Calculated properties

Task: estimate the DFT (LDA) result for the Ag-Cd compound AgCd (Pm-3m).
Answer: cell volume per atom 17.5 A^3/atom
In experiments on it, the volume is 18.46 Å³/atom (diffraction).

Q: What does DFT-PBE give for Zr2Ge2TeO (P4mm) (under 10 GPa)?
A: The cell volume per atom is 17.4 A^3/atom.

Task: estimate the DFT-r2SCAN result for MgCd3Se4 (magnesium cadmium selenide) (Amm2) (+1.5% uniaxial deformation along [100]).
Answer: cell volume per atom 28.4 A^3/atom

Task: estimate the AM05 result for NaKNb2O6 (R3) (remark: doubtful).
Answer: cell volume per atom 12.7 A^3/atom

Q: What does DFT-PBEsol give for BaIrAgIn2 (I4mm) (-0.5% uniaxial strain along [110])?
A: The cell volume per atom is 24.4 A^3/atom.

Q: What does DFT-PBE give for Zr2PtNiSn2 (R3m) (+1.5% uniaxial strain along [1-100])?
A: The cell volume per atom is 20.9 A^3/atom.

Task: estimate the EAM (force field) result for the Ti-Co-Al compound TiCo2Al2 (I4/mmm) ((001) in-plane biaxial strain of +1%).
Answer: cell volume per atom 14.4 A^3/atom

Q: What does DFT-PBE give for 8H-zinc monosulfide (P63mc) ((10-10) in-plane biaxial strain of -1.5%)?
A: The cell volume per atom is 19.8 A^3/atom.
In experiments on unstrained ZnS (8-layer polytype, P63mc), the volume is 19.71 Å³/atom (diffraction).

Task: estimate the DFT-PBE result for the Ni-Al compound Ni2Al5 (I4/mmm) (-1.2% uniaxial deformation along [110]).
Answer: cell volume per atom 14.0 A^3/atom

Q: What does RPBE give for Ru4GeSi3 (R3)?
A: The cell volume per atom is 13.8 A^3/atom.

Q: What does rev-vdW-DF2 give for hexagonal boron nitride ((0001) in-plane biaxial strain of +1%)?
A: The cell volume per atom is 9.1 A^3/atom.
Measurements on unstrained BN (P63/mmc) find a volume of 9.04 Å³/atom (diffraction).

Task: estimate the PET-MAD-S 1.6+D3(BJ) (machine-learned potential) result for Ga4SeS3 (P3m1) ((0001) in-plane biaxial strain of -2.4%).
Answer: cell volume per atom 21.3 A^3/atom

Task: estimate the PBE+D3(BJ) result for MgGeO3 (magnesium metagermanate) (P4mm).
Answer: cell volume per atom 11.4 A^3/atom
Measurements on MgGeO3 (C2/c) find a volume of 10.88 Å³/atom (293 K, diffraction).

Task: estimate the CHGNet 0.3.0 (machine-learned potential) result for ferroelectric sodium nitrite (+0.8% uniaxial deformation along [010]) (remark: doubtful: it relaxed to a cell whose proportions differ from the given one's by over 8%).
Answer: cell volume per atom 14.0 A^3/atom
Experimentally, unstrained NaNO2 (Imm2) has a volume of 13.00 Å³/atom (30 K, diffraction).

Task: estimate the DFT-PBE result for chalcopyrite copper indium selenide (I-42d) (under 0.5 GPa).
Answer: cell volume per atom 25.2 A^3/atom
As measured, CuInSe2 (I-42d) at ambient pressure has a volume of 24.30 Å³/atom (293 K, diffraction).

Task: estimate the PET-MAD-S 1.6 (machine-learned potential) result for CuSn2 (Cmmm).
Answer: cell volume per atom 22.4 A^3/atom

Q: What does SevenNet-l3i5 (machine-learned potential) give for Na7LiB4O10 (P1) (-1% biaxial strain in the (001) plane)?
A: The cell volume per atom is 11.5 A^3/atom.

Q: What does rigid-ion Morse (force field) give for inverse spinel dimagnesium titanate (Imma)?
A: The cell volume per atom is 11.0 A^3/atom.

Q: What does DFT (LDA) give for Bi5SbSe6 (P3m1)?
A: The cell volume per atom is 28.0 A^3/atom.

Task: estimate the PET-MAD-S 1.6 (machine-learned potential) result for SrZnSi3 (strontium zinc silicide) (I4mm).
Answer: cell volume per atom 19.0 A^3/atom

Q: What does DFT-r2SCAN give for MoW2S9 (molybdenum tungsten sulfide) (Cmmm) (under 3 GPa)?
A: The cell volume per atom is 26.6 A^3/atom.

Q: What does MACE-MPA-0 (machine-learned potential) give for Hf3Zr2N5 (hafnium zirconium nitride) (R-3m)?
A: The cell volume per atom is 11.9 A^3/atom.

Q: What does GFN1-xTB (tight binding) give for GeSi6C (Pm) ((010) in-plane biaxial strain of +3%)?
A: The cell volume per atom is 20.1 A^3/atom.

Task: estimate the DFT (LDA) result for ScGa3N4 (P-6m2) (at 1.5 GPa).
Answer: cell volume per atom 11.3 A^3/atom